Simulation summary

| crystal | symmetry | system | functional | result | expt. |
|---|---|---|---|---|---|
| Ga2S3 | Pbcn, No. 60 | - | HSE06 hybrid DFT | computed lowest direct bandgap 1.818 eV | Ga2S3 (Cc): band gap 3.4 eV |
| cubic AlN | F-43m, No. 216 | at 16 GPa | HSE06 hybrid DFT | computed lowest direct bandgap 6.234 eV | AlN (F-43m): smallest direct gap 5.93 eV (film, spectroscopic ellipsometry) |
| LaYNb2O8 | I-4 | - | DFT (PBEsol) | static εr 19.9 | - |
| PbGe2STe2 | Cm, No. 8 | - | DFT (PBEsol) | highest Γ-point phonon frequency of the simulation cell 202.3 cm^-1 | - |
| LaPb2 | I41/amd, No. 141 | - | MACE-MPA-0 (machine-learned potential) | volume 34.1 Å^3/atom | - |
| K3NaCu2As2 | Pm | - | optB88-vdW | me* 0.29 mₑ | - |
| CMo2 | P-3m1 | - | r2SCAN+SOC | average DOS within approximately ±0.4 eV of the Fermi level 0.512 states/eV per atom | - |
| ScInGa2N4 | P2/m, No. 10 | +2% uniaxial strain along [001] | PET-MAD-S 1.6+D3(BJ) (machine-learned potential) | strain energy per atom 4.074 meV per atom; uniaxial stress σ (positive in tension) 5.964 GPa | - |
| TiNbWAl | P4mm, No. 99 | - | HISS+SOC | elastic Debye temperature θD 405.0 K | - |
| La2Zn2AsSbO2 | P4mm, No. 99 | - | DFT (PBEsol) | elastic modulus C44 26.59 GPa; Poisson's ratio (Hill) 0.285; polycrystalline longitudinal elastic wave velocity vl 4.175 km s⁻¹; polycrystalline shear wave velocity 2.291 km s⁻¹; elastic Debye temperature θD 282.5 K | - |
| CaGeP2 | I-42d, No. 122 | - | r2SCAN-L | heat of formation -0.60 eV per atom | - |
| KCd2InSe2S2 | Fmm2 | - | r2SCAN meta-GGA | me* 0.17 mₑ | - |